| crystal | space group | case | functional | remark | calculated smallest direct gap [eV] | expt. |
|---|---|---|---|---|---|---|
| CdZnSSe | P3m1 | -0.8% uniaxial strain along [0001] | HSE06@PBE | - | 1.589 | Cd0.5Zn0.5S0.5Se0.5 (wurtzite, P63mc): band gap = 2.43 eV (film, 300 K, optical transmission) |
| MgTe | P63mc, No. 186 | [11-20] axis strained uniaxially by +2% | DFT-PBE | - | 2.429 | unstrained MgTe (zincblende, F-43m): band gap = 3.4 eV (direct, low temperature) |
| Ca2ScNbO6 | P4/mmm, No. 123 | - | HSEsol | - | 2.614 | - |
| Si2CO6 | C2, No. 5 | under biaxial strain of -1.5% in the (001) plane, other dimensions fixed | PBE0@PBE | - | 9.594 | - |
| beta-SnSe | Cmcm, No. 63 | (010) plane strained biaxially by -1% | rev-vdW-DF2 | doubtful: the gap is so narrow that the bands may be crossed or inverted | 0.266 | unstrained SnSe (orthorhombic layered Pmcn, Pnma): smallest direct gap = 1.05 eV (300 K, polarised white-light reflection/transmission) |
| MgCdZn2Se4 | Cm, No. 8 | - | DFT-PBEsol | - | 1.207 | - |
| AgAu2N | P4/mmm, No. 123 | under biaxial strain of +1% in the (001) plane, other dimensions fixed | HSE06+D3(BJ) | - | 1.253 | - |
| MgHg2ZnSe4 | Pmm2 | on the lattice of MgHg2ZnS4 | DFT-PBE | - | 0.521 | - |
| Ga3AlO6 | R3, No. 146 | - | DFT-HSE06 | - | 4.928 | Al0.5Ga1.5O3 (alloy, monoclinic beta, C2/m): band gap = 5.15 eV (film, XPS energy loss onset) |
| YLuSi2O7 | C2 | -0.8% uniaxial strain along [001] | DFT (LDA) | - | 4.564 | - |
| YScTa2O8 | C2, No. 5 | with the lattice vectors of YLuTa2O8 | WC | - | 3.846 | - |
| AlBN2 | P-6m2 | at 4 GPa | LDA (VWN) | - | 2.102 | - |
| LiYPCl | R3m, No. 160 | - | HSE06@PBE | - | 3.164 | - |
| zinc-blende AlAs | F-43m | - | GW (G0W0@PBE) | - | 2.699 | smallest direct gap = 3.0 eV (300 K) |
| LaBiSc2O6 | P3m1, No. 156 | - | DFT-PBEsol | - | 1.937 | - |
| MgPbO2 | P4mm | - | HSE06@PBE | - | 2.666 | - |
| wurtzite ZnS | P63mc | - | GW (G0W0@PBEsol) | - | 3.397 | band gap = 3.91 eV (2H, 2 K, gap at Gamma) |
| WMo3Te8 | Pmm2, No. 25 | - | HSE06@PBE | - | 1.270 | - |
| WMoS3Se | P3m1 | - | LDA (VWN) | - | 1.159 | - |
| wurtzite LiF | - | under biaxial strain of +2% in the (11-20) plane, other dimensions fixed | PBE0@PBE | - | 10.45 | unstrained LiF (Fm-3m): band gap = 14.0 eV (approximate value) |
| TiSi3O8 | P-4m2 | -1% uniaxial strain along [001] | PBEsol+D3(BJ)-ATM | - | 4.336 | - |
| La3ScO6 | Pm, No. 6 | with the lattice vectors of La3YO6 | DFT-HSE06 | - | 5.175 | - |
| calcite-type InBO3 | - | - | DFT (LDA) | - | 3.231 | - |
| SiC7 | P-43m, No. 215 | (001) plane strained biaxially by +1% | non-SCC DFTB+LJ (tight binding) | - | 5.694 | - |